DFT results

| Formula | Symmetry | System | Method | Remark | Result | measured |
|---|---|---|---|---|---|---|
| RuCo6Ni | Pm | uniaxially strained by -2.25% along [001] | DFT-PBEsol | - | electronic density of states near the Fermi level (within about 0.2 eV) 1.378 states/eV per atom; spin polarization near E_F -33.20 %; maximum atom-resolved spin moment 1.642 μB; uniaxial stress σ (positive in tension) -9.001 GPa | - |
| silicon (Si) | I4/mmm | starting from the Immm structure | DFT-r2SCAN | - | electronic density of states near the Fermi level (within about 0.2 eV) 0.371 states/eV per atom; mean Fermi velocity ⟨v_F⟩ 18.58 10⁵ m/s; total energy with respect to the diamond structure 674.2 meV atom⁻¹ | - |
| Ca3SiGe5 | R3 | -1.6% biaxial strain in the (0001) plane | DFT (LDA) | - | electronic density of states near the Fermi level (within about 0.2 eV) 0.109 states/eV per atom | - |
| SbVSe4 | - | sheet, +1.6% uniaxial strain in its plane, at right angles to a shortest lattice vector, other dimensions held | DFT (LDA) | - | electronic density of states near the Fermi level (within about 0.2 eV) 0.481 states/eV per atom; maximum atom-resolved spin moment 0.000 μB; total energy per atom referenced to zero strain 2.492 meV atom⁻¹; σ_2D (uniaxial, tensile positive) 1.125 N/m | - |
| NiRu | Pm-3m | under 1.5 GPa pressure | DFT-r2SCAN | - | electronic density of states near the Fermi level (within about 0.2 eV) 1.021 states/eV per atom; mean Fermi velocity ⟨v_F⟩ 4.816 10⁵ m/s | - |
| Hf3Zr2CN4 | Immm | +1.2% biaxial strain in the (001) plane | DFT-PBEsol | - | electronic density of states near the Fermi level (within about 0.2 eV) 0.293 states/eV per atom; total energy per atom referenced to zero strain 5.621 meV atom⁻¹; average in-plane normal stress (+ tensile, − compressive) 6.412 GPa | - |
| WZrS2Te2 | P-6m2 | ε_biax = +0.5% in the (0001) plane | DFT-PBE | - | electronic density of states near the Fermi level (within about 0.2 eV) 0.493 states/eV per atom | - |
| ZrV2N3 | I4/mmm | in the ZrTi2N3 lattice | DFT-PBEsol | - | electronic density of states near the Fermi level (within about 0.2 eV) 0.692 states/eV per atom | - |
| HfTaVN3 | P3m1 | - | DFT-r2SCAN | - | electronic density of states near the Fermi level (within about 0.2 eV) 0.554 states/eV per atom | - |
| Pd4AuAgSn4 | Pm | under +4.5% shear between [100] and [010] | DFT-PBE | - | electronic density of states near the Fermi level (within about 0.2 eV) 0.349 states/eV per atom | - |
| MoSi4C5 | P3m1 | - | DFT-PBEsol | - | electronic density of states near the Fermi level (within about 0.2 eV) 0.157 states/eV per atom | - |
| NiFe | P-6m2 | -1.6% uniaxial strain along [1-100] | DFT (LDA) | - | electronic density of states near the Fermi level (within about 0.2 eV) 1.045 states/eV per atom; mean Fermi velocity ⟨v_F⟩ 3.030 10⁵ m/s; spin polarization near E_F -30.08 %; maximum atom-resolved spin moment 2.232 μB | unstrained NiFe (alloy, Fm-3m): ordered moment 2.6 μB (for Fe, neutron diffuse scattering) |
| Fe2CoNi | Fm-3m | at 3 GPa | revPBE | - | electronic density of states near the Fermi level (within about 0.2 eV) 1.436 states/eV per atom; mean Fermi velocity ⟨v_F⟩ 2.045 10⁵ m/s; spin polarization near E_F -80.32 %; maximum atom-resolved spin moment 2.740 μB | - |
| ordered Zr0.5Ti0.5WSi2 | Pmm2 | under 8 GPa pressure | DFT (LDA) | - | electronic density of states near the Fermi level (within about 0.2 eV) 0.388 states/eV per atom | - |
| ZrNbSi2 | Pmmm | - | DFT-PBE | - | electronic density of states near the Fermi level (within about 0.2 eV) 0.565 states/eV per atom | - |
| Re2CoSi | F-43m | in the Mn2CoSi lattice | RPBE | - | electronic density of states near the Fermi level (within about 0.2 eV) 0.709 states/eV per atom; mean Fermi velocity ⟨v_F⟩ 2.960 10⁵ m/s; spin polarization near E_F -16.91 %; maximum atom-resolved spin moment 1.182 μB | - |
| Co2PtAl | Pmmm | - | DFT-PBEsol | - | electronic density of states near the Fermi level (within about 0.2 eV) 1.172 states/eV per atom; mean Fermi velocity ⟨v_F⟩ 2.308 10⁵ m/s; spin polarization near E_F -62.98 %; maximum atom-resolved spin moment 1.144 μB | - |
| V2HfTa2C5 | Immm | -0.8% biaxial strain in the (010) plane | DFT-PBEsol | doubtful: the k-mesh, or the interpolation on it, may be too coarse | electronic density of states near the Fermi level (within about 0.2 eV) 0.370 states/eV per atom | - |
| niobium trialuminide (NbAl3) | I4/mmm | - | revTPSS | - | electronic density of states near the Fermi level (within about 0.2 eV) 0.350 states/eV per atom | - |
| Ta2Nb4C3 | P-3m1 | - | PW91 | doubtful | electronic density of states near the Fermi level (within about 0.2 eV) 0.337 states/eV per atom | - |
| LuLaTe6 | - | nanosheet | DFT-PBE | - | electronic density of states near the Fermi level (within about 0.2 eV) 0.290 states/eV per atom | - |
| HgZnOSe | P3m1 | in the HgZnOS lattice | DFT-PBEsol | - | electronic density of states near the Fermi level (within about 0.2 eV) 0.296 states/eV per atom; mean Fermi velocity ⟨v_F⟩ 2.666 10⁵ m/s | - |
| fluorite-type nickel disilicide | - | uniaxially strained by -2% along [001] | revPBE | - | electronic density of states near the Fermi level (within about 0.2 eV) 0.304 states/eV per atom; mean Fermi velocity ⟨v_F⟩ 6.934 10⁵ m/s; total energy per atom referenced to zero strain 1.459 meV atom⁻¹; uniaxial stress σ (positive in tension) -1.558 GPa | - |
| Hf3TiCN3 | P4mm | ε_biax = -2% in the (110) plane | MS2 | - | electronic density of states near the Fermi level (within about 0.2 eV) 0.297 states/eV per atom | - |
| Mo2CoS4 | C2/m | +1.5% biaxial strain in the (001) plane | DFT-r2SCAN | - | electronic density of states near the Fermi level (within about 0.2 eV) 0.464 states/eV per atom | - |
| WGeSi | I4mm | +1.5% biaxial strain in the (001) plane, other dimensions held | LAK | - | electronic density of states near the Fermi level (within about 0.2 eV) 0.084 states/eV per atom; total energy per atom referenced to zero strain 9.926 meV atom⁻¹; average in-plane normal stress (+ tensile, − compressive) 7.196 GPa | - |
| CoAgC2 | Amm2 | in the CoAgB2 lattice | DFT-PBE | - | electronic density of states near the Fermi level (within about 0.2 eV) 0.534 states/eV per atom; mean Fermi velocity ⟨v_F⟩ 2.909 10⁵ m/s | - |
| NbMoCo6 | P-6m2 | uniaxially strained by -3.6% along [11-20] | r2SCAN+rVV10 | - | electronic density of states near the Fermi level (within about 0.2 eV) 0.527 states/eV per atom; spin polarization near E_F -23.92 %; maximum atom-resolved spin moment 0.913 μB | - |
| CoNiGeSi | Pmn21 | -2.25% uniaxial strain along [100], other dimensions held | rev-vdW-DF2 | - | electronic density of states near the Fermi level (within about 0.2 eV) 0.370 states/eV per atom | - |
| MnMg | Pm-3m | - | WC | not the ground state; doubtful | electronic density of states near the Fermi level (within about 0.2 eV) 0.831 states/eV per atom; mean Fermi velocity ⟨v_F⟩ 3.220 10⁵ m/s; spin polarization near E_F -32.53 % | - |
| Hf4PtZn | C2/m | - | DFT-PBEsol | - | electronic density of states near the Fermi level (within about 0.2 eV) 0.623 states/eV per atom | - |
| CuSb2Au | Cmmm | - | DFT-PBEsol | - | electronic density of states near the Fermi level (within about 0.2 eV) 0.394 states/eV per atom | - |